[PET-OMat-S (machine-learned potential)] HfV₂Al₂In₂ (No. 44): transverse speed of sound in a polycrystal = 2.901 km/s, elastic Debye temperature = 367.8 K
[vdW-DF2] K₂CaHfS₄ (No. 10): hole mass (harmonic mean over directions) = 0.606 m_e
[r²SCAN] zinc-blende ZnS, -2% biaxial strain parallel to (111): mean lattice thermal conductivity at 300 K = 37.75 W/(m K), lattice thermal conductivity across the c axis at 300 K = 36.76 W/(m K), lattice thermal conductivity along the c axis at 300 K = 39.74 W/(m K), mean lattice thermal conductivity at 300 K with a single isotope of each element = 43.74 W/(m K) [observed: unstrained ZnS (F-43m): thermal conductivity 27 W/(m K) (300 K); unstrained ZnS (cubic, F-43m): thermal conductivity 26.6 W/(m K) (single crystal, 298 K); unstrained ZnS (zincblende, F-43m): thermal conductivity 26.4 W/(m K) (273 K, mineral)]
[r²SCAN] NaTlS (No. 156): formation energy = -0.81 eV/atom